{"compound": "monoclinic FeRhPt4", "space_group": "P2/m, no. 10", "method": "r2SCAN", "shear modulus G [GPa]": 84, "E [GPa]": 225}
{"compound": "orthorhombic Gd3ScO6", "space_group": "Cmc2_1, no. 36", "method": "r2SCAN", "density ρ [g/cm3]": 7.23, "formation energy ΔEcp relative to the most competing phases [meV atom⁻¹]": 58, "cohesive energy per atom [eV atom⁻¹]": 7.02}
{"compound": "orthorhombic Ag2CdGeS4", "space_group": "Pna2_1, no. 33", "system": "(210) surface", "method": "r2SCAN+rVV10", "surface energy per unit area [J m⁻²]": 0.41}
{"compound": "triclinic Lu20Pa3HfZrAl15C32", "space_group": "P1, no. 1", "system": "(001) surface", "method": "RPBE", "E_ads(C) from RPBE [eV]": 2.77}
{"compound": "orthorhombic platinum monogermanide", "space_group": "C222_1, no. 20", "method": "r2SCAN", "magnetic moment per atom [Bohr magnetons per atom]": 0.00}
{"compound": "cubic Cs2KYH6", "space_group": "Fm-3m, no. 225", "method": "r2SCAN", "bulk modulus K [GPa]": 17}
{"compound": "orthorhombic Al2Te2Se", "space_group": "C222_1, no. 20", "method": "r2SCAN+rVV10", "volume per atom [Å³ per atom]": 29.5}
{"compound": "trigonal YMoTlB3", "space_group": "P-3m1, no. 164", "method": "r2SCAN", "density ρ [g/cm3]": 8.63, "formation energy ΔEcp relative to the most competing phases [meV atom⁻¹]": 266, "cohesive energy per atom [eV atom⁻¹]": 5.38, "Fermi-level density of states [per eV per atom]": 0.50}
{"compound": "orthorhombic Ca2CdO3", "space_group": "Immm, no. 71", "system": "F_O center", "method": "a hydrogen-like model (on r2SCAN+rVV10's band mass)", "remark": "a hydrogen-like estimate", "HSE06 trap depth of the deepest defect level, relative to the nearest band edge [eV]": 0.02, "ionisation energy of the F donor (E_CBM − ED) from HSE06 [eV]": 0.02}
{"compound": "orthorhombic gadolinium pyrosilicate", "space_group": "Pnma, no. 62", "system": "H_i center", "method": "r2SCAN", "binding energy Eb of one inserted H atom [eV]": -2.42, "ΔV_rel(H_i) [Å³]": 1.3, "ΔM_tot of the cell on adding one H atom [Bohr magnetons]": 1}
{"compound": "orthorhombic Pd2GaSn3", "space_group": "Pcca, no. 54", "system": "(101) surface", "method": "RPBE", "E_ads(C) from RPBE [eV]": 3.73, "E_ads of CH3 (RPBE) [eV]": 0.95, "RPBE adsorption energy of C relative to that of CH3 [eV]": 2.78}
{"compound": "tetragonal Hg2GeTe4", "space_group": "I-4, no. 82", "method": "r2SCAN+rVV10", "density ρ [g/cm3]": 7.17, "formation energy ΔEcp relative to the most competing phases [meV atom⁻¹]": -17, "cohesive energy per atom [eV atom⁻¹]": 2.35}
{"compound": "orthorhombic vanadium diselenide", "space_group": "Pnnm, no. 58", "method": "r2SCAN+rVV10", "maximum atomic magnetic moment μ_max [Bohr magnetons]": 2.13, "magnetisation μ0M [T]": 0.00, "lowest energy among non-FM spin configurations, referenced to FM [meV per magnetic atom]": -56}
{"compound": "orthorhombic Na2AgAs", "space_group": "Cmcm, no. 63", "method": "HSE06", "theoretical smallest valence-to-conduction band separation at the same k-point [eV]": 1.25}
{"compound": "hexagonal LiTi5Sb3", "space_group": "P6_3/mcm, no. 193", "method": "r2SCAN", "volume per atom [Å³ per atom]": 17.9}
{"compound": "rhombohedral Li8Co8C32O31Se", "space_group": "R3m, no. 160", "method": "r2SCAN", "magnetic moment per atom [Bohr magnetons per atom]": 0.00}
{"compound": "NdZnAsO", "space_group": "R-3m", "method": "HSE06", "remark": "4f levels left out", "theoretical electronic band gap [eV]": 1.57, "experiment": "NdZnAsO (P4/nmm): band gap = 1.9 eV (optical)"}
{"compound": "orthorhombic silicon carbide", "space_group": "Pbca, no. 61", "system": "ion: Cu, by: interstitial, directions: 1", "method": "r2SCAN (on a learned potential's structures, which DFT didn't relax again where its forces were small, with any size correction from that potential's own relaxations)", "migration energy Em of Cu_i along the easiest route [eV]": 1.51}
{"compound": "Lu2AgO3(OH)", "space_group": "P21/m", "method": "r2SCAN", "density ρ [g/cm3]": 7.84, "formation energy ΔEcp relative to the most competing phases [meV atom⁻¹]": 45, "cohesive energy per atom [eV atom⁻¹]": 5.73}
{"compound": "monoclinic CdZn3Ga4Sb4Te4", "space_group": "Pm, no. 6", "method": "r2SCAN+rVV10", "bulk modulus K [GPa]": 52}
{"compound": "rhombohedral CrTi(BO3)2", "space_group": "R-3, no. 148", "method": "r2SCAN+U", "density ρ [g/cm3]": 3.98, "formation energy ΔEcp relative to the most competing phases [meV atom⁻¹]": -2}
{"compound": "cubic AlTi7N8", "space_group": "Fm-3m, no. 225", "method": "r2SCAN", "bulk modulus K [GPa]": 293}
{"compound": "orthorhombic MgAl2SiP4", "space_group": "Pmn2_1, no. 31", "system": "(010) surface", "method": "r2SCAN", "surface energy per unit area [J m⁻²]": 0.83}
{"compound": "tetragonal LaCeO2", "space_group": "P-4m2, no. 115", "method": "r2SCAN", "magnetic moment per atom [Bohr magnetons per atom]": 0.72}
{"compound": "trigonal KSrCaNClF", "space_group": "P3m1, no. 156", "method": "r2SCAN", "E_f [eV atom⁻¹]": -2.13}
{"compound": "orthorhombic Sr5NiPd2Zn2", "space_group": "Pnma, no. 62", "system": "(101) surface, spin-paired calculation", "method": "r2SCAN", "surface energy per unit area [J m⁻²]": 0.57}
{"compound": "orthorhombic BaLaPt2Si6", "space_group": "Amm2, no. 38", "method": "r2SCAN", "volume per atom [Å³ per atom]": 19.0}
{"compound": "tetragonal BaSr3Bi2O", "space_group": "I4mm, no. 107", "method": "r2SCAN+rVV10", "magnetic moment per atom [Bohr magnetons per atom]": 0.00}
{"compound": "hexagonal Hf2Mo3N6", "space_group": "P6_3/mcm, no. 193", "system": "(11-21) surface", "method": "r2SCAN", "surface energy per unit area [J m⁻²]": 1.74}
{"compound": "Ti6WO3", "space_group": "P63/mmc", "method": "r2SCAN", "volume per atom [Å³ per atom]": 12.5}
{"compound": "orthorhombic HfTa", "space_group": "Cmmm, no. 65", "system": "(010) surface", "method": "r2SCAN", "surface energy per unit area [J m⁻²]": 1.78}
{"compound": "tetragonal CaBe2Al2N4", "space_group": "P4/m, no. 83", "method": "DD-r2SCANH", "DD-r2SCANH minimum direct gap minus fundamental gap [eV]": 0.26}